DFT results

Within DFT (r2SCAN), La2Rh4Ge3Bi in P-4m2 is found to have a 5d-projected electron count per La site in the occupied bands of 2.0, a mean energy of the filled lanthanum 5d states measured from the Fermi level of -2.62 eV, a 4f-projected electron count per La site in the occupied bands of 0.2, a mean energy of the filled lanthanum 4f states measured from the Fermi level of -1.86 eV, a 4d-projected electron count per Rh site in the occupied bands of 8.4 and a mean energy of the filled rhodium 4d states measured from the Fermi level of -2.67 eV.
Ag$_{5}$BiO$_{4}$ in P2$_{1}$/c was studied in DFT (r2SCAN), where its b-axis hole effective mass equals 1.2 m₀, its hole effective mass m$_{h}$* at 12° from the (001) normal equals 4.0 m₀ and its m$_{h}$ at 12° to [100] equals 5.6 m₀.
Rh$_{6}$Ir$_{2}$Pt in C2/m was studied in DFT (r2SCAN), where its Rh–Rh nearest-neighbor distance equals 2.66 Å, its closest Rh–Ir contact distance equals 2.68 Å and its closest Rh–Pt contact distance equals 2.71 Å.
Sc$_{3}$MgN in Cm was studied in DFT (r2SCAN), where its Sc 3d contribution to N(E$_{F}$) in states per eV per Sc atom equals 1.00 and its N 2p contribution to N(E$_{F}$) in states per eV per N atom equals 0.051.
As measured, C4H6N8S2 (P21/c) has a volume of 11.70 Å³/atom (296 K, diffraction). C$_{4}$H$_{6}$N$_{8}$S$_{2}$ in P2$_{1}$/c was studied in r2SCAN+rVV10, where its mean atomic volume equals 10.8 Å^3/atom.
YScH2Cl4 in P-6m2 was studied in r2SCAN+rVV10 shifted to the HSE06 gap, where its refractive index perpendicular to the c axis at 589 nm equals 2.15 and its refractive index for 589 nm light polarised parallel to the c-axis equals 1.96.
CuHg$_{2}$AlS$_{4}$ in I$\bar{4}$ was studied in DFT (r2SCAN), where its 3d-projected electron count per Cu site in the occupied bands equals 9.8, its centroid of the occupied Cu 3d PDOS (E$_{VBM}$ = 0) equals -1.33 eV, its 5d-projected electron count per Hg site in the occupied bands equals 10, its centroid of the occupied Hg 5d PDOS (E$_{VBM}$ = 0) equals -6.99 eV, its 3p-projected electron count per Al site in the occupied bands equals 1.6 and its 3p-projected electron count per S site in the occupied bands equals 4.9.
K₂LaCeS₄ in #10 was studied in r2SCAN+rVV10, where its electron effective mass m* equals 3.40 m₀.
Within DFT (r2SCAN), PtCuAg$_{2}$ in P4mm is found to have a formation energy of -0.04 eV/atom.
MnThSe$_{3}$ in Cmcm was studied in r2SCAN shifted to the HSE06 gap, where its calculated absorption onset relative to the band gap equals 0.80 eV, its direct absorption edge (α = 10 μm⁻¹) equals 2.83 eV, its direct absorption coefficient at 589 nm equals 0.24 per μm and its theoretical maximum power conversion efficiency of a 0.5 μm thick solar cell from direct absorption equals 10.9 %.
Zr$_{5}$In in P$\bar{6}$2m was studied in DFT (r2SCAN), where its V$_{zz}$ at the In nucleus equals -0.38 ×10²¹ V/m², its In-site field-gradient asymmetry parameter equals 0.00, its magnitude of the In quadrupole coupling constant equals 7.10 MHz and its highest ν$_{NQR}$(In) equals 1.18 MHz.
Ti$_{6}$IrSe$_{2}$ in P$\bar{6}$2m was studied in DFT (r2SCAN), where its width of the hyperbolic frequency range equals 0.00 eV and its mean imaginary part of the interband dielectric function from 800 to 2500 nm equals 47.
Within r2SCAN+rVV10 shifted to the HSE06 gap, Sr$_{5}$CaTe$_{6}$ in C2/m is found to have a n(0) of 2.34, an ε$_{∞}$ of 5.49, an index of refraction at 589 nm of 2.51, an optical birefringence (λ → ∞) of 0.000, a 589 nm birefringence of 0.000 and a direct absorption edge (α = 1 μm⁻¹) of 3.23 eV.
Ba$_{3}$Ga$_{2}$As$_{4}$ in C2/m was studied in r2SCAN+rVV10, where its elastic stiffness constant C$_{44}$ equals 17.1 GPa, its elastic stiffness constant C$_{55}$ equals 21.3 GPa, its elastic stiffness constant C$_{66}$ equals 14.8 GPa, its elastic stiffness constant C$_{15}$ equals -3.1 GPa, its elastic stiffness constant C$_{25}$ equals 4.5 GPa and its elastic stiffness constant C$_{35}$ equals 2.0 GPa.
Y$_{7}$Rh$_{2}$Se$_{2}$ in Imm2 was studied in DFT (r2SCAN), where its unscreened Drude plasma frequency ħω_p equals 1.44 eV, its smallest principal Drude plasma energy ħω_p equals 0.83 eV, its lowest-energy plasmon equals 14.35 eV, its −Re(ε)/Im(ε) at a wavelength of 633 nm equals 0.04, its solar absorptance α$_{s}$ (opaque) equals 51 % and its luminous transmittance T$_{lum}$ for a 10 nm thin film equals 42 %.
Within r2SCAN+U+rVV10, Cu$_{5}$NiCl$_{12}$ in C2/m is found to have a ⟨μ$_{spin}$(Ni)⟩ including induced moments of 2 μB.